Calculated properties

[r2SCAN+U] MnSnO3 [Pnma]: atomic volume = 11.5 Å³/atom [experiment: MnSnO3 (R-3): volume = 12.02 Å³/atom (diffraction)]
[r2SCAN+rVV10] CsHgGaS3 [C2/c]: atomic volume = 27.2 Å³/atom
[r2SCAN+U] ZnNiMn2O6 [R3]: atomic volume = 9.6 Å³/atom
[r2SCAN meta-GGA] TaBP2O9 [Cc]: atomic volume = 12.2 Å³/atom
[GGA-PBEsol] Sc3SiSe2 [Immm]: atomic volume = 19.7 Å³/atom
[r2SCAN+rVV10] InMo3Re3Se8 [R3]: atomic volume = 21.0 Å³/atom
[r2SCAN meta-GGA] Hg2GaC [P21/c]: atomic volume = 21.0 Å³/atom
[r2SCAN meta-GGA] ZnSe [P42/mnm]: atomic volume = 23.9 Å³/atom [experiment: ZnSe (F-43m): volume = 22.55 Å³/atom (diffraction)]
[r2SCAN meta-GGA] MgCrRhS4 [Imma]: atomic volume = 18.6 Å³/atom
[r2SCAN+U] CuPd3O4 [Fmmm]: atomic volume = 12.1 Å³/atom
[r2SCAN meta-GGA] Ga2OF4 [P-1]: atomic volume = 10.7 Å³/atom
[r2SCAN+rVV10] In4Te5 [P-3m1]: atomic volume = 30.7 Å³/atom